Computed values

At the DFT-PBE level, orthorhombic ordered Rb₀.₅Li₀.₅Ge (Imm2, no. 44) (remark: doubtful: it includes the strain energy of another functional's geometry) shows an E_f of 0.11 eV atom⁻¹.
According to DFT-r2SCAN, FeSi-type ruthenium monosilicide (P2₁3, no. 198) (remark: doubtful: the gap is so narrow that the bands may be inverted) has a directionally averaged hole effective mass (harmonic mean) of 1.263 m0.
At the CHGNet 0.3.0 (machine-learned potential) level, orthorhombic NiCo₃Si₈ (Cmmm, no. 65) (+1.6% equibiaxial strain in (010)) shows a cell volume per atom of 13.0 Å^3/atom.
According to DFT-PBEsol, B1 rubidium fluoride has a cell volume per atom of 22.0 Å^3/atom. Experimentally, RbF (Fm-3m) has a volume of 22.43 Å³/atom (diffraction).
At the DFT-HSE06 level, ZnTe (R3m) shows a calculated minimum vertical band gap of 2.392 eV. As measured, ZnTe (F-43m) has a band gap of 2.26 eV (298 K).
According to DFT-PBE, hexagonal LuNi₅ (P6/mmm, no. 191) has a cell volume per atom of 13.4 Å^3/atom. In experiments on it, the volume is 13.39 Å³/atom (diffraction).
At the GFN1-xTB (tight binding) level, trigonal In₃PAs₂ (P3m1, no. 156) (-1.5% equibiaxial strain in (0001)) shows a ΔE vs. the undeformed cell of 3.552 meV atom⁻¹ and a mean in-plane normal stress in the tension-positive convention of -1.394 GPa.
At the DFT (LDA) level, monoclinic Hf₃Zr₃SiC₂N₃ (Cm, no. 8) (+1.6% equibiaxial strain in (001)) shows a DOS near EF (about ±0.4 eV) of 0.284 states/eV per atom.
According to WC, Hf2ZrTi2N5 (R-3m) (remark: doubtful: it includes the strain energy of another functional's geometry) has an E_f of -1.90 eV atom⁻¹.
At the GFN1-xTB (tight binding) level, rhombohedral ordered Sn₀.₅Ge₀.₅ (R3m, no. 160) (+3% biaxial (0001) strain at constant perpendicular cell length) shows a ΔE vs. the undeformed cell of 17.15 meV atom⁻¹ and a mean in-plane normal stress in the tension-positive convention of 2.898 GPa.
According to DFT-r2SCAN, trigonal Ga₂NP (P3m1, no. 156) (-1% equibiaxial strain in (0001)) has a DOS near EF (about ±0.2 eV) of 0.070 states/eV per atom.
According to DFT (LDA), trigonal ordered WSe₀.₅Te₁.₅ (P3m1, no. 156) (-2.4% strain applied along the [112̄0] axis) has a calculated band gap of 0.60 eV.
According to DFT-PBE, cubic NaZn₂ (Fd3̄m, no. 227) (2.5 GPa) (remark: doubtful) has a DOS near EF (about ±0.2 eV) of 0.304 states/eV per atom.
According to MACE-MPA-0 (machine-learned potential), trigonal BAlPSb (P3m1, no. 156) has a Voigt–Reuss–Hill shear modulus of 28.03 GPa, a VRH-averaged elastic modulus E of 75.03 GPa, a C11 of 135.7 GPa, a C12 of 64.21 GPa, a C13 of 47.54 GPa and a C33 of 112.8 GPa.
At the DFT-PBEsol level, orthorhombic CdMg₃SeTe₃ (Pmm2, no. 25) shows a B0 of 40 GPa.
According to PBE+D3(BJ), WSSe (Cm) (+1.6% biaxial strain in the (100) plane) has a calculated minimum vertical band gap of 1.404 eV. Experimentally, WSSe (alloy, P63/mmc) has an optical gap of 1.77 eV (1 layer, micro-photoluminescence peak).
According to DFT-PBE, rhombohedral In₄Al₄P₄Sb₃As (R3m, no. 160) (-0.5% equibiaxial strain in (0001)) has a strain component in the direction normal to (0001) of 0.263 %.
At the DFT-PBE level, HfMoCO (P3m1) (remark: doubtful: it includes the strain energy of another functional's geometry) shows an E_f of -0.96 eV atom⁻¹.
According to MACE-MPA-0 (machine-learned potential), rhombohedral LaYGa₂O₆ (R32, no. 155) has a softest optical mode frequency at q = 0 (negative if unstable) of -111.4 cm⁻¹.
According to DFT-PBE, cubic RuGe (Pm3̄m, no. 221) has an E_f of -0.23 eV atom⁻¹.
According to PBE+D3(BJ), an isolated sheet of BiSbSeTe₂ has an E_vac − E_CBM of 4.35 eV.
At the PBE+D3(BJ) level, trigonal ordered GaTe₀.₇₅S₀.₂₅ (P3m1, no. 156) shows an E_f of -0.36 eV atom⁻¹.
At the PET-OMAD-S (machine-learned potential) level, orthorhombic ordered Hf₀.₅Ti₀.₅Si (Pmn2₁, no. 31) shows an E_f of -0.87 eV atom⁻¹.
According to DFT-PBE, TiSi (Cmmm) (-3.6% uniaxial strain along [001]) (remark: doubtful) has a ΔE vs. the undeformed cell of 9.937 meV atom⁻¹.
According to MACE-MPA-0 (machine-learned potential), tetragonal Ba₄Zr₃SnO₁₂ (P4/mmm, no. 123) (+2% equibiaxial strain in (001)) has a cell volume per atom of 15.7 Å^3/atom.
At the PET-MAD-S 1.6 (machine-learned potential) level, rhombohedral PbMg₃Se₂Te₂ (R3m, no. 160) (remark: without LO-TO splitting) shows a highest-frequency Γ mode without LO–TO splitting of 288 cm⁻¹.
At the PBE+D3 level, an isolated sheet of Cd₂PCl (uniaxially strained in-plane by +2.4%, normal to a shortest lattice vector) (remark: doubtful) shows an ionization potential (IP) of 4.43 eV.
At the DFT-PBE level, orthorhombic TaNb₂Mn₃B₃ (Pmma, no. 51) shows a magnetic moment per atom of 0.01 μB/atom.
According to revPBE, rhombohedral B₆P (boron subphosphide) (R3̄m, no. 166) has a calculated band gap of 2.50 eV. Experiment gives it a band gap of 3.4 eV (rhombohedral, 298 K, indirect).
According to optB88-vdW, monoclinic Cd₃STe₂ (Cm, no. 8) (2 GPa) has a cell volume per atom of 31.4 Å^3/atom.
According to r²SCAN+D3(BJ), IrO2 (P42/mnm) has a cell volume per atom of 10.5 Å^3/atom. Experimentally, it has a volume of 10.68 Å³/atom (diffraction).
At the DFT-r2SCAN level, InGa5N6 (Cm) shows a cell volume per atom of 12.1 Å^3/atom.